formula	space group	system	theory	result	expt.
Sn2CGe	P3m1	-	PET-OMat-S (machine-learned potential)	shear modulus (Hill average) 28.11 GPa; Young's modulus (Hill average) 73.31 GPa; elastic constant C11 92.32 GPa; elastic constant C12 43.10 GPa; elastic constant C13 43.12 GPa; elastic constant C33 121.5 GPa	-
scandium barium copper oxide (ScBa2Cu3O7)	Pmmm	-	MACE-MPA-0 (machine-learned potential)	shear modulus (Hill average) 45.69 GPa; Young's modulus (Hill average) 115.5 GPa; Poisson's ratio (Hill average) 0.264; longitudinal speed of sound in a polycrystal 4.891 km/s; transverse speed of sound in a polycrystal 2.771 km/s; elastic Debye temperature 386.6 K	-
LiAlS2	R3m	-	PET-OMat-S (machine-learned potential)	shear modulus (Hill average) 19.49 GPa; Young's modulus (Hill average) 49.98 GPa; elastic constant C11 88.49 GPa; elastic constant C12 34.40 GPa; elastic constant C13 16.42 GPa; elastic constant C33 51.54 GPa	-
2H-SiC	-	initially wurtzite	LDA	shear modulus (Hill average) 189.7 GPa; Young's modulus (Hill average) 445.6 GPa; elastic constant C11 517.4 GPa; elastic constant C12 113.7 GPa; elastic constant C13 58.13 GPa	SiC (phase not stated): shear modulus 169 GPa (296 K, listed among synthetic fibers), Young's modulus 450 GPa (approximate)
CaSb2TiS6	R3	-	SevenNet-l3i5 (machine-learned potential)	shear modulus (Hill average) 10.96 GPa; Young's modulus (Hill average) 28.97 GPa; elastic constant C11 46.92 GPa; elastic constant C12 27.55 GPa; elastic constant C13 16.58 GPa; elastic constant C33 34.74 GPa	-
ordered Mg2Sn0.5Si0.5O4	C2/m	-	PBE	shear modulus (Hill average) 75.44 GPa; Young's modulus (Hill average) 192.6 GPa; Poisson's ratio (Hill average) 0.277; longitudinal speed of sound in a polycrystal 7.778 km/s; transverse speed of sound in a polycrystal 4.322 km/s	-
hafnium tantalum carbide (Hf2TaC3)	Immm	-	PET-OMAD-S (machine-learned potential)	shear modulus (Hill average) 172.5 GPa; Young's modulus (Hill average) 422.9 GPa; Poisson's ratio (Hill average) 0.226; longitudinal speed of sound in a polycrystal 5.997 km/s; transverse speed of sound in a polycrystal 3.568 km/s; elastic Debye temperature 517.7 K	-
In2PSb	P3m1	-	optB88-vdW	shear modulus (Hill average) 20.62 GPa; Young's modulus (Hill average) 53.55 GPa; elastic constant C11 72.91 GPa; elastic constant C12 33.48 GPa; elastic constant C13 23.70 GPa; elastic constant C33 91.49 GPa	-
ordered In0.5Al0.5P0.5Sb0.5	R3m	pressure: 3 GPa	MACE-MPA-0 (machine-learned potential)	shear modulus (Hill average) 25.84 GPa; Young's modulus (Hill average) 69.52 GPa; elastic constant C11 116.8 GPa; elastic constant C12 59.30 GPa; elastic constant C13 48.34 GPa; elastic constant C33 128.1 GPa	-
intermetallic AuInAl	F-43m	-	SevenNet-0 (machine-learned potential)	shear modulus (Hill average) 9.19 GPa; Young's modulus (Hill average) 26.52 GPa; elastic constant C11 90.62 GPa; elastic constant C12 69.42 GPa; elastic constant C44 8.36 GPa; Poisson's ratio (Hill average) 0.442	-
rutile SnO2	-	-	PBE	shear modulus (Hill average) 86.21 GPa; Young's modulus (Hill average) 222.2 GPa; elastic constant C11 214.6 GPa; elastic constant C12 143.7 GPa; elastic constant C13 129.7 GPa	shear modulus 98 GPa (polycrystal, 293 K), Young's modulus 263 GPa (298 K), C11 261.7 GPa (single crystal), C12 177.2 GPa (single crystal), C13 155.5 GPa (cassiterite (rutile structure), 298 K)
PtPd3GeSi3	Pm	-	MACE-MPA-0 (machine-learned potential)	shear modulus (Hill average) 56.46 GPa; Young's modulus (Hill average) 149.8 GPa; Poisson's ratio (Hill average) 0.326; longitudinal speed of sound in a polycrystal 4.895 km/s; transverse speed of sound in a polycrystal 2.485 km/s; elastic Debye temperature 334.4 K	-
intermetallic Ni3Cu3Sn2	Pm	-	MACE-MPA-0 (machine-learned potential)	shear modulus (Hill average) 48.06 GPa; Young's modulus (Hill average) 128.5 GPa; Poisson's ratio (Hill average) 0.337; longitudinal speed of sound in a polycrystal 4.597 km/s; transverse speed of sound in a polycrystal 2.281 km/s; elastic Debye temperature 319.5 K	-
SrAl2HfO6	P4/mmm	-	SevenNet-l3i5 (machine-learned potential)	shear modulus (Hill average) 115.2 GPa; Young's modulus (Hill average) 287.0 GPa; elastic constant C11 311.7 GPa; elastic constant C12 146.5 GPa; elastic constant C13 106.2 GPa; elastic constant C33 352.0 GPa	-
indium gallium nitride (In2GaN3)	P3m1	-	MACE-MPA-0 (machine-learned potential)	shear modulus (Hill average) 54.44 GPa; Young's modulus (Hill average) 141.9 GPa; elastic constant C11 202.9 GPa; elastic constant C12 78.05 GPa; elastic constant C13 68.99 GPa; elastic constant C33 246.7 GPa	-
FeRuCo6Si8	R3	-	SevenNet-l3i5 (machine-learned potential)	shear modulus (Hill average) 72.40 GPa; Young's modulus (Hill average) 193.8 GPa; elastic constant C11 302.1 GPa; elastic constant C12 151.5 GPa; elastic constant C13 142.9 GPa; elastic constant C33 324.7 GPa	-